With r2SCANh, we obtain for Ba2GdNbO6 (I4/m) a lattice parameter a of 5.982 angstrom and a c-axis length of 8.546 angstrom. When it is measured, a = 5.999, c = 8.52 Å (diffraction).

Calculations on B2 YIr (Pm-3m) with BEEF-vdW yield a lattice parameter a of 3.443 angstrom. Experimentally, YIr (Pm-3m) has a = 3.4 Å (diffraction).

Calculations on alpha-Ta5Si3 with r2SCAN+rVV10 yield a lattice parameter a of 6.515 angstrom and a c-axis length of 11.828 angstrom. As measured, it has a = 9.88 Å (T1, tetragonal).

With PBEsol, we obtain for tetragonal Ba3Zr2S7 (P42/mnm) a lattice parameter a of 7.055 angstrom and a c-axis length of 25.040 angstrom. When it is measured, a = 7.071, c = 25.418 Å (n=2 Ruddlesden-Popper, tetragonal, single crystal, 100 K, single-crystal X-ray diffraction).